First-principles data

* AsAt3 (R-3), at 1.5 GPa: DFT-LDA (remark: without LO-TO splitting) highest-frequency Γ mode without LO–TO splitting 190 cm⁻¹
* rock-salt chromium monocarbide, (110)-plane biaxial strain: -1.6%: HSE06 hybrid DFT mean atomic volume 8.7 A^3/atom
* Cr4Ir3Rh (I4/mmm): r2SCAN meta-GGA D(E) averaged from about 0.4 eV below to about 0.4 eV above E_F 0.970 states/eV per atom, maximum phonon frequency at Γ (simulation cell) 236.6 cm⁻¹
* Hf2MoN3 (Immm): PET-MAD-S 1.6 (machine-learned potential) formation energy from the elements -1.41 eV atom⁻¹
* CaBr2 (R-3m): r2SCAN+D3(BJ) ρ 3.419 g/cm^3, average nearest-neighbour interatomic distance 2.900 Å, lattice constant a 4.243 Å, cell length c 18.68 Å, average distance from the Br site to its 3 nearest neighbors 2.900 Å; vs measured: CaBr2 (Pnnm): density = 3.35 g/cm³ (298 K)
* Ca2GaGe (Amm2, #38): r2SCAN meta-GGA electron-phonon interaction constant lambda 0.189, electron mean free path λ (300 K) 10.41 nm
* SrAg6F8 (R-3, #148): B3LYP theoretical minimum direct band gap 2.842 eV
* Tl2BaCd2O4 (C2/m): MS1 formation energy from the elements -1.16 eV atom⁻¹
* cobalt monosilicide (CoSi) (Pnma, #62), (001)-plane biaxial strain: +1.2%: optB88-vdW mean atomic volume 11.9 A^3/atom
* cubic perovskite rubidium calcium hydride: GW (G₀W₀@HSE06) theoretical minimum direct band gap 6.394 eV
* h-magnesium monoxide, 8 GPa: PBEsol+D3 mean atomic volume 10.4 A^3/atom; vs measured: MgO (Fm-3m) at ambient pressure: volume = 9.34 Å³/atom (diffraction)
* ZrTiAs (I4/mmm, #139), 5 GPa: DFT (PBEsol) (remark: without LO-TO splitting) highest-frequency Γ mode without LO–TO splitting 368 cm⁻¹
* Ni3Sb (I4/mmm, #139): DFT (PBEsol) theoretical energy band gap 0.00 eV
* In6As2PSb3 (C2/m, #12): HISS mean atomic volume 24.7 A^3/atom
* RbIF6 (R-3, #148), fixed CsIF6 cell: DFT (PBEsol) (remark: without LO-TO splitting) highest-frequency Γ mode without LO–TO splitting 555 cm⁻¹
* rutile-type silicon(IV) oxide: non-SCC DFTB (tight binding) mean atomic volume 7.5 A^3/atom; vs measured: volume = 7.75 Å³/atom (diffraction)
* Ba2InPO6 (Fm-3m), +1.5% biaxial strain in the (001) plane: DD-r2SCANH theoretical minimum direct band gap 3.006 eV
* BeCN2 (I-4m2, #119): DFT-LDA formation energy from the elements -0.67 eV atom⁻¹
* CsKPdH2 (R3m, #160): PET-OMat-S (machine-learned potential) (remark: without LO-TO splitting) highest-frequency Γ mode without LO–TO splitting 1698 cm⁻¹
* MnSe2 (P63/mmc), on the lattice of VSe2: r2SCAN+rVV10 D(E) averaged from about 0.2 eV below to about 0.2 eV above E_F 0.313 states/eV per atom, DOS spin polarization near E_F 97.81 %, maximum local spin moment 3.420 μ_B; vs measured: unstrained MnSe2 (cubic, Pa-3): ordered moment = 5 μB (for Mn, 4.2 K)
* Al2MoNi (Cmmm, #65): DFT (PBEsol) D(E) averaged from about 0.4 eV below to about 0.4 eV above E_F 0.628 states/eV per atom, maximum phonon frequency at Γ (simulation cell) 347.4 cm⁻¹
* V2CP2 (C2/m): rVV10 mean atomic volume 11.9 A^3/atom
* GaAlInB2N5 (Cm, #8), (001)-plane biaxial strain: -2.4%: r2SCAN meta-GGA longest Al–neighbour distance in the first coordination sphere 1.897 Å, out-of-plane strain ε_⊥ for the (001) orientation 1.750 %
* ordered Rb0.5Cs0.5IO3 (Pm, #6): HSE06 hybrid DFT theoretical energy band gap 4.33 eV